Computed values

Crystal; Symmetry; Case; Functional; Average volume per atom [Å³ per atom]; measured
GeSi₂; No. 156; uniaxial strain ε = +1.2% along [0001]; Tersoff (force field); 21.0; -
CaMgO₅Zn₃; No. 44; -; GGA-PBEsol; 12.8; -
Sn2S3Te; P-3m1; +0.5% biaxial strain in the (0001) plane; r2SCAN+D3(BJ); 25.8; -
MgO; No. 156; -; GGA-PBEsol; 12.0; MgO (Fm-3m): volume 9.35 Å³/atom (300 K, diffraction)
Ag₂CsKO₄; No. 5; -; SCAN+rVV10; 22.1; -
LaN₃W; No. 63; -; optB88-vdW; 15.5; -
Al₄Sc₅Y; No. 123; -; r2SCAN+D3(BJ)-ATM; 20.9; -
HfSe₂; No. 70; -; PET-OMat-S (machine-learned potential); 26.3; -
Pb₅SrTe₆; No. 12; -; r2SCAN+rVV10; 34.8; -
Cl₅NbRb₂Se; No. 107; under 2 GPa pressure; GGA-PBEsol; 25.5; -
Cl₄LaSe₄Th; No. 5; -; optPBE-vdW; 30.7; -
Heusler Ni₂SnV; -; -; rMS-RPBEl; 13.7; volume 13.74 Å³/atom (diffraction)
AlSbO4; P21; -; r²SCAN; 19.2; -
La2AgIn3; P3m1; at 1.5 GPa; MACE-MPA-0 (machine-learned potential); 26.7; -
Ag₂Zn₃; No. 166; -; HSE; 15.8; -
In₇Sn₂; No. 162; -; GGA-PBEsol; 25.8; -